{"compound": "Li5BO4", "space_group": "P21/m", "method": "r²SCAN+rVV10", "mean atomic volume [Å³/atom]": 7.5}
{"compound": "Li7Ni2Rh5B4", "space_group": "Cmmm", "method": "r2SCAN", "mean atomic volume [Å³/atom]": 11.7}
{"compound": "Fe3V5O12", "space_group": "R3", "method": "r²SCAN+U", "mean atomic volume [Å³/atom]": 10.2}
{"compound": "Gd15YO20Se4", "space_group": "P3m1", "method": "r2SCAN", "mean atomic volume [Å³/atom]": 16.0}
{"compound": "CuVS3", "space_group": "Pnma", "method": "r2SCAN", "mean atomic volume [Å³/atom]": 18.0}
{"compound": "Ba2Cu3O5", "space_group": "P-62m", "method": "r2SCAN", "mean atomic volume [Å³/atom]": 16.5}
{"compound": "Bi3O2Se3", "space_group": "I4/mmm", "method": "r²SCAN+rVV10", "mean atomic volume [Å³/atom]": 22.6}
{"compound": "Mg5Se4I2", "space_group": "P-3m1", "method": "r²SCAN+rVV10", "mean atomic volume [Å³/atom]": 23.8}
{"compound": "CNSF3", "space_group": "Cmc2_1", "method": "r²SCAN+D4", "mean atomic volume [Å³/atom]": 15.6}
{"compound": "LuCoB2", "space_group": "Pnma", "method": "r2SCAN", "mean atomic volume [Å³/atom]": 10.8}
{"compound": "NdAgPb", "space_group": "P6_3mc", "method": "PBE", "mean atomic volume [Å³/atom]": 26.8}
{"compound": "PdZn", "space_group": "P2_13", "method": "PBE", "mean atomic volume [Å³/atom]": 14.9, "lab value": "PdZn (P4/mmm): volume = 14.06 Å³/atom (diffraction)"}
{"compound": "Sr2Bi3", "space_group": "I4/mmm", "method": "r2SCAN", "mean atomic volume [Å³/atom]": 37.3, "lab value": "Sr2Bi3 (Pnna): volume = 35.03 Å³/atom (diffraction)"}
{"compound": "PbHfO3", "space_group": "Imma", "method": "PBE", "mean atomic volume [Å³/atom]": 14.3, "lab value": "PbHfO3 (Pbam): volume = 14.12 Å³/atom (diffraction)"}
{"compound": "Tl2SeBr6", "space_group": "I4/m", "method": "r²SCAN+rVV10", "mean atomic volume [Å³/atom]": 30.3}
{"compound": "MnNi2Ir", "space_group": "P4/mmm", "method": "r2SCAN", "mean atomic volume [Å³/atom]": 12.1}
{"compound": "LaOsPO", "space_group": "P4/nmm", "method": "r2SCAN", "mean atomic volume [Å³/atom]": 17.5}
{"compound": "N3S3F3", "space_group": "R-3", "method": "r²SCAN+D4", "mean atomic volume [Å³/atom]": 15.2}
{"compound": "NaSnP", "space_group": "P6_3mc", "method": "vdW-DF3-opt2", "mean atomic volume [Å³/atom]": 25.4}
{"compound": "Sc3AlHf3O12", "space_group": "R3", "method": "PBE", "mean atomic volume [Å³/atom]": 11.3}
{"compound": "Sc2ZnSi2", "space_group": "P4/mbm", "method": "r2SCAN", "mean atomic volume [Å³/atom]": 17.2}
{"compound": "LiVB4", "space_group": "P6/mmm", "method": "r2SCAN", "mean atomic volume [Å³/atom]": 8.4}
{"compound": "Ho5Tl3", "space_group": "Pnma", "method": "r2SCAN", "mean atomic volume [Å³/atom]": 28.4}
{"compound": "Ti3O", "space_group": "P-31c", "method": "r2SCAN", "mean atomic volume [Å³/atom]": 13.5, "lab value": "volume = 13.72 Å³/atom (diffraction)"}